Computed values

Formula, Space group, System, Functional, Remark, Result, expt.
Pt3AgCu4, P2/m, -, DFT-PBEsol, -, mass per unit volume 14.56 g cm⁻³; average nearest-neighbor distance ⟨d_NN⟩ 2.595 Å; lattice parameter along the a axis 5.409 Å; lattice parameter b 2.724 Å; cell parameter along the c axis 7.331 Å; lattice angle β of the conventional cell 90.46 degrees, -
In2GeS, Pmn2_1, -, LDA (VWN), -, calculated bandgap 0.00 eV, -
Ti5Sn, Cmmm, -, DFT-HSE06, -, average volume per atom 17.7 Å^3/atom, -
CeNi2P2, I4/mmm, "(100) biaxial strain, ε_∥ = +1.6%, ε_⊥ = 0", DFT-PBEsol, "doubtful: the average over energy may be far from the value at the Fermi level itself, and can even change the other way", D(E) averaged from about 0.2 eV below to about 0.2 eV above E_F 1.161 states/eV per atom, -
AuInGeSe4, I-4, on the lattice of AgInGeSe4, MS2, doubtful, hole effective mass (harmonic mean over directions) 0.444 m0, -
Sc2Ni2Se7, Fd-3m, -, HSEsol, -, calculated bandgap 0.00 eV, -
C6H3F3, C2/c, at 3 gigapascals, r2SCAN+D3(BJ), -, electron effective mass m* 2.58 m0, -
MnCo5Ga2, I4/mmm, -, PET-OMat-S (machine-learned potential), -, G_VRH 73.13 GPa; E_VRH 190.5 GPa; elastic constant C11 291.4 GPa; elastic constant C12 47.34 GPa; elastic constant C13 139.9 GPa; elastic constant C33 210.1 GPa, -
PbHfO3, P4mm, -, rSCAN, -, electron effective mass m* 0.32 m0, -
HfVNi4Si4, Cmmm, -, SCAN, doubtful: it includes the strain energy of another functional's geometry, formation enthalpy -0.56 eV per atom, -
La3In2Ga, P-3m1, -, DFT-r2SCAN, -, calculated bandgap 0.00 eV, -
C36H32O4, P-1, at 1 gigapascals, PET-OMat-S+D3(BJ) (machine-learned potential), -, average volume per atom 8.6 Å^3/atom, "C36H32O4 (P-1) at ambient pressure: volume 9.75 Å³/atom (293 K, diffraction)"
LuMgSn2, P4/nmm, -, DFT-PBEsol, -, lowest q = 0 optical phonon frequency ν_opt (minus sign if imaginary) 57.67 cm⁻¹, -
LiBrF6, R-3m, -, DFT-HSE06, without LO-TO splitting, highest optical phonon frequency at Γ 596 cm⁻¹, -
wurtz-stannite MgCu2SiS4, -, biaxially strained by -1% in the (001) plane, DFT-PBEsol, -, hole effective mass (harmonic mean over directions) 0.742 m0; elastic strain energy 1.761 meV/atom; mean in-plane stress σ_∥ (positive = tensile) -1.451 GPa, -
monoclinic HfO2, -, biaxially strained by -1.5% in the (001) plane, DFT-PBEsol, doubtful, hole effective mass (harmonic mean over directions) 3.042 m0, -